DFT results

Compound, Symmetry, Case, Functional, Remark, Result, experiment
Pt4Cu, "I4/m, No. 87", "(110) slab, t_film = 4.3 Å", v2-sregTM, -, mean density of states in a window of roughly ±0.2 eV centred on EF 1.652 states/eV per atom, -
ZnSe, R3m, "(11-20) surface, 8.0 Å film", hybrid DFT (HSE06), -, surface energy per unit area 0.3 J/m2, "ZnSe (F-43m): surface energy = 0.6 J/m² ((110) face, fracture energy, fracture experiments)"
ordered W0.5Mo0.5O3, "Pm, No. 6", "two-dimensional (2D) nanosheet, 1-layer", r2SCAN+rVV10, doubtful, conduction band minimum below the vacuum level 7.6 eV, -
Ni2Mo3O8, P63mc, "Sb substituting for Ni (6-fold site), 1 in 4", TASK, -, net magnetic moment of the simulation cell (spin only) 5 Bohr magnetons, -
ordered Sn0.1875Ge0.8125, "Cm, No. 8", "neutral Sn vacancy (site 3 of 3), supercell of 48 atoms", hybrid DFT (HSE06), doubtful: a label or description may not fit the structure that was computed, mean density of states in a window of roughly ±0.4 eV centred on EF 0.116 states/eV per atom, -
NbWGe2Si2, "P4mm, No. 99", "neutral Ge vacancy (next to 4 Ge, 1 Nb, 1 Si and 4 W), 24-atom cell, chemical potentials of the pure elements", PET-MAD-S 1.6 (machine-learned potential), -, formation enthalpy 1.6 eV, -
Cr23C6, "Fm-3m, No. 225", "Au replacing Cr (4-fold site), 1/23 substitution", r2SCAN+rVV10, -, mean density of states in a window of roughly ±0.4 eV centred on EF 0.791 states/eV per atom, -
GdPdBi, -, "slab model of the (110) surface, thickness ≈ 12 Å, Y substituted for the outermost Gd", HSE12s, -, vacuum work function 3.6 eV, -
Ti4WGe3, "I4/mcm, No. 140", "(101) slab, t_film = 4.5 Å", r2SCAN+SOC, -, computed band gap Eg 0.0 eV, -
ordered Hg0.5Zn0.5Te, "P1, No. 1", "Al replacing Zn (site 1 of 3), 1/6 substitution", DFT (r2SCAN), doubtful, substitution energy 0.8 eV, -
LaYRhCu, "F-43m, No. 216", "(110) slab, t_film = 4.9 Å", r2SCAN+SOC, -, computed band gap Eg 0.0 eV, -
Ba2Sr2Cu, P4/mmm, "neutral Cu interstitial, 30-atom cell", r2SCAN+rVV10, -, mean density of states in a window of roughly ±0.4 eV centred on EF 1.000 states/eV per atom, -
ordered Hg0.25Zn0.75S0.25Te0.75, "Amm2, No. 38", "(010) slab, t_film = 8.5 Å", hybrid DFT (HSE06), -, surface energy per unit area 0.3 J/m2, -
Sc2Co3Al, "P63/mmc, No. 194", -, DFT (PBEsol), -, wavenumber of the lowest-lying optical phonon at the Brillouin zone centre (negative if imaginary) 102.0 cm-1, -
Cu5Al4, "I4/mmm, No. 139", "(110) slab, t_film = 16.7 Å", HISS, -, mean density of states in a window of roughly ±0.2 eV centred on EF 0.266 states/eV per atom, -
Ta2NbGaN, "Cmc21, No. 36", -, hybrid DFT (HSE06), -, computed band gap Eg 0.0 eV, -
Ta2VRu5, "Pbam, No. 55", "Ti replacing vanadium, 1/4 substitution", DFT (r2SCAN), -, unit-cell edge length a 5.353 angstrom; cell parameter along the b axis 10.35 angstrom; lattice parameter c 4.232 angstrom; average distance from the impurity site to the 8 nearest atoms 2.598 angstrom; volume change per atom 0.362 %, -
ordered PtSSe0.75Te0.25, "P3m1, No. 156", "Ga replacing Pt (next to 6 Se), 1/12 substitution", mTASK, -, mean density of states in a window of roughly ±0.4 eV centred on EF 0.148 states/eV per atom, -
AgCu6, "I4/mmm, No. 139", "Li replacing Ag, 1/5 substitution", DFT (r2SCAN), -, mean density of states in a window of roughly ±0.4 eV centred on EF 0.273 states/eV per atom, -
In6ReO12, "R-3, No. 148", "neutral Cu interstitial defect, supercell of 38 atoms", DFT (r2SCAN), doubtful, highest spin moment of any atom 1.669 Bohr magnetons, -
LaScPd2, "P4/mmm, No. 123", "neutral Pd-on-Sc antisite defect, supercell of 32 atoms", DFT (r2SCAN), -, mean radial displacement of the defect's first coordination shell (positive outward) 0.107 angstrom; largest displacement of a host atom 0.463 angstrom, -
AlB2PAs2, "Imm2, No. 44", "(100) slab, t_film = 5.3 Å", HSE12s, -, "computed direct gap Eg,dir 0.520 eV", -
D022 NbAl3, -, -, DFT (r2SCAN), -, mean density of states in a window of roughly ±0.2 eV centred on EF 0.139 states/eV per atom, -
RuCo, "R-3m, No. 166", "Ag replacing Ru (next to 6 Co and 6 Ru), x_Ag = 6.25%", DFT (r2SCAN), -, unit-cell edge length a 2.638 angstrom; lattice parameter c 50.59 angstrom; average distance from the impurity site to the 12 nearest atoms 2.645 angstrom; volume change per atom 0.874 %, -
kagome KV3Sb5, -, "Bi replacing Sb (6-fold site), 1/15 substitution", DFT (r2SCAN), -, unit-cell edge length a 5.480 angstrom; lattice parameter c 9.197 angstrom; average distance from the impurity site to the 6 nearest atoms 2.771 angstrom; volume change per atom 0.673 %, -
ordered AgCuAl0.5In0.5GaSe2Te2, "C2, No. 5", -, hybrid DFT (HSE06), -, atomic volume 27 Å³ per atom, -
ZrNiCuAl, "F-43m, No. 216", "(110) slab, t_film = 8.6 Å", vdW-DF-cx, doubtful: it includes the strain energy of another functional's geometry, surface energy per unit area 2.1 J/m2, -
rock-salt GeTe, -, -, vdW-DF3-opt2, -, G_VRH 43.75 GPa; isotropic Young's modulus in the Voigt–Reuss–Hill (VRH) scheme 101.7 GPa; elastic tensor component C11 158.6 GPa; elastic tensor component C12 -3.92 GPa; elastic tensor component C44 28.15 GPa; Poisson's ratio (Voigt–Reuss–Hill average) 0.163, "GeTe (R3m): shear modulus = 23.4 GPa (ultrasonic pulse-echo time of flight), Poisson's ratio = 0.27 (resonant ultrasound spectroscopy at room temperature); GeTe (rhombohedral, R3m): Young's modulus = 58.5 GPa (ceramic, 300 K, derived from ultrasonic sound velocities)"
Nb2W5, R-3m, "(0001) surface, 19.3 Å film", optB88-vdW, doubtful: it includes the strain energy of another functional's geometry, surface energy per unit area 3.6 J/m2, -
Cr2SbTe6, "P-31m, No. 162", "(11-20) slab, t_film = 10.5 Å", DFT (PBEsol), not the ground state, net magnetization 0.5 Bohr magnetons per atom, -
Y8P3Se4S, "R-3m, No. 166", "neutral interstitial P, supercell of 32 atoms", DFT (r2SCAN), -, mean density of states in a window of roughly ±0.4 eV centred on EF 0.259 states/eV per atom, -
Fe2Al, "I4/mmm, No. 139", "(101) slab, t_film = 13.6 Å", N12, -, mean density of states in a window of roughly ±0.2 eV centred on EF 0.786 states/eV per atom; spin polarization P close to the Fermi level -33.17 %; highest spin moment of any atom 2.500 Bohr magnetons, -